CuPt-ordered InGaAs2 (R3m), +4.5% biaxial strain in the (0001) plane by PBE -> total energy per atom referenced to zero strain 35.40 meV atom⁻¹, average in-plane stress (σxx + σyy)/2 (tensile > 0) 4.318 GPa
BrClCo, free-standing 2D crystal by PBEsol -> computed VBM–CBM gap 0.00 eV
SSe₂Zn₃ (P3m1) by SevenNet-l3i5 (machine-learned potential) -> cell volume per atom 27.8 A^3/atom
brucite-type CoH₂O₂ by PBE+D2 -> net spin moment 0.60 Bohr magnetons per atom
CoNi3Si8 (Pmmm), -2% biaxial strain in the (001) plane by PBE -> longest Si–neighbour distance in the first coordination sphere 2.361 Å, strain perpendicular to the (001) plane 1.661 %
P₂Se₃, free-standing 2D crystal, uniaxial ΔL/L0 = +1% along the in-plane direction orthogonal to a shortest lattice vector by PBEsol -> electron band mass 0.88 mₑ
GeLiSi (R3m) by PBE -> mass per unit volume 3.105 g cm⁻³, average nearest-neighbor distance 2.524 Å, unit cell dimension a 3.871 Å, lattice constant c 13.31 Å, ⟨dNN⟩ (Li site, 8-fold coordination) 2.797 Å
rock-salt PbTe (Fm3̄m) by PET-MAD-S 1.6 (machine-learned potential) -> enthalpy of formation -0.53 eV per atom [observed: formation enthalpy = -70.7 kJ/mol (298 K)]
Br₃CuPRb₄ (P6̄m2), external pressure of 2 GPa by HSE06 -> computed VBM–CBM gap 0.00 eV
B2 CoFe (Pm3̄m), external pressure of 7.5 GPa by PBE -> electronic density of states near the Fermi level (within about 0.2 eV) 0.736 states/eV per atom, spin polarization P close to the Fermi level -64.18 %, largest local spin magnetic moment μ_spin 2.715 μ_B [observed: Fe0.5Co0.5 (B2, Pm-3m) at ambient pressure: ordered moment = 3 μB (for Fe, ordered alloy, approximate value, polarised neutron diffraction)]
HfO₄Si (P3̄m1) by r2SCAN -> computed minimum direct band gap 4.363 eV
Ba₃F₁₆Mn₄Sr (Cm) by PBE+U -> enthalpy of formation -3.58 eV per atom
B2 CoTi by PBE -> polycrystalline P-wave velocity 6.144 km/s, aggregate shear-wave velocity VS 3.169 km/s, Debye temperature ΘD from the average sound velocity 446.5 K [observed: Debye temperature = 400 K (from elastic constants, quoted from Siethoff)]
CrNSiTi (R3m), under biaxial strain of -1% in the (0001) plane by PBEsol -> strain perpendicular to the (0001) plane 0.859 %
PtS₄Sn, free-standing 2D crystal, +2% in-plane biaxial strain by LDA -> E_vac − E_VBM 6.41 eV
Be₂ClInN₂ (P6̄m2), with the lattice vectors of Be₂YN₂Cl by mBJ -> electron band mass 0.35 mₑ
CuZr (Cm), under biaxial strain of +2% in the (010) plane by PBEsol (remark: doubtful) -> lattice constant c 5.492 Å, shortest Zr–neighbor distance in the first coordination shell 2.700 Å, longest Zr–neighbour distance in the first coordination sphere 3.374 Å
4H-SiC (P63mc), -0.75% biaxial strain in the (0001) plane by PBE -> strain perpendicular to the (0001) plane 0.144 %
CrISb (P6̄m2), with the lattice vectors of WSbI by optB88-vdW -> net spin moment 0.94 Bohr magnetons per atom
SnPtSe2S2, sheet by PBE -> electron affinity (EA) 4.66 eV
breithauptite (NiSb) by PET-MAD-S 1.6 (machine-learned potential) -> cell volume per atom 17.1 A^3/atom [observed: volume = 17.28 Å³/atom (diffraction)]
AlB2-type B₂Sc, external pressure of 12 GPa by PBE -> ΔV/V -5.499 %
BiO2 (P42/mnm), +1.2% uniaxial strain along [001] by PBEsol -> cell volume per atom 15.4 A^3/atom [observed: unstrained BiO2 (P21/m): volume = 23.80 Å³/atom (298 K, diffraction)]
MoN₄NbTaW (Pmm2), shear strain of +4.5% between the [100] and [010] directions by r2SCAN -> average nearest-neighbor distance 2.164 Å, shortest Nb–neighbor distance in the first coordination shell 2.185 Å, longest Nb–neighbour distance in the first coordination sphere 2.269 Å